First-principles data

Compound & Symmetry & Case & Functional & Remark & Result & experimental value \\
\hline
Sc3SeS2 & Immm, no. 71 & interstitial N & r²SCAN & - & single-atom nitrogen binding energy in the host 0.61 eV; relaxation volume of one N interstitial 21.2 Å^3; change in the cell's net magnetic moment due to a single nitrogen interstitial 0.00 μ_B & - \\
Mn2VGa & Fm-3m, no. 225 & - & r²SCAN & - & magnetic moment per atom 1.1 μ_B/atom & saturation moment per atom = 0.47 μB (polycrystal, 5 K, magnetometry) \\
LiAg5Cd4 & P-1 & (010) surface & r²SCAN & - & γ_surf 0.8 J m-2 & - \\
Hf5Zr20C25N & I4 & no spin & r²SCAN & - & formation energy from the elements -1.0 eV atom⁻¹ & - \\
MgZn2N2 & P-3m1, no. 164 & - & HSE06+D3 & - & formation energy from the elements -0.3 eV atom⁻¹ & - \\
YbRhSn & P-62m, no. 189 & - & r²SCAN+rVV10 & - & modulus of rigidity 34 GPa; Young's modulus 91 GPa & - \\
Cu3Au-type Pt3Sn & - & neutral Sn vacancy defect, Sn-rich & r²SCAN & - & defect formation enthalpy ΔH_f 2.3 eV & - \\
K2Y2B2TeO10 & P21/c, no. 14 & - & G0W0 from r²SCAN (with r²SCAN's spin-orbit coupling added) & - & theoretical min. direct gap (G0W0, incl. SOC) 6.20 eV; theoretical ΔE_g (direct minus fundamental, SOC-corrected G0W0) 0.01 eV & - \\
BaZnBiAs & I4/mmm, no. 139 & - & r²SCAN+rVV10 & - & bulk modulus B_0 47 GPa & - \\
Y7TaSi8O28 & P1, no. 1 & - & r²SCAN & the magnetic order is undecided & magnetic moment per atom 0.0 μ_B/atom & - \\
AgZnInTe3(021) & C2221, no. 20 & - & r²SCAN+rVV10 & - & γ_surf 0.5 J m-2 & - \\
BaZr4S8 & R-3m & (01-15) surface & r²SCAN+rVV10 & - & γ_surf 0.5 J m-2 & - \\